CaMnSnO4 (space group Pnma)
functional: r2SCAN+U
shear modulus: 43 GPa
Young's modulus: 113 GPa

PrAlO3 (space group R-3c)
functional: r²SCAN
bulk modulus: 206 GPa

CaI2 (space group P-3m1)
functional: HSE06+D3
volume: 38.1 Å³ per atom

alpha-SnSe (space group Pnma), gap: HSE06, wavelength: 589, thickness: 500
functional: r2SCAN+rVV10 with independent particles and HSE06's gap
spread of the onset of absorption between polarisations: 0.23 eV
absorption coefficient at 589 nm: 32.50 per μm
limiting solar efficiency of a film 500 nm thick: 22.8 %
electronic permittivity by independent particles: 14.75
expt.: electronic permittivity = 18 (single crystal, along b, 295 K, far-infrared reflectance)

Tm3Pt (space group Pnma)
functional: r²SCAN
remark: 4f moments left out; the magnetic order is undecided
largest atomic moment: 0.04 μB
magnetisation: 0.04 T
size of the spin polarisation at Fermi level: 16 %
lead of parallel spins over the best other order: 3 meV per magnetic atom

ZrMnSi2 (space group Immm)
functional: PBEsol
bulk modulus: 177 GPa

Hf2MnZn (space group P4/mmm)
functional: r2SCAN, with independent particles
film's extinction coefficient k at 365 nm: 3.06
film's refractive index n at 365 nm: 3.31

AgCuHgGeS4(001) surface (space group I-4)
functional: r²SCAN
remark: may be polar
surface energy: 0.93 J/m²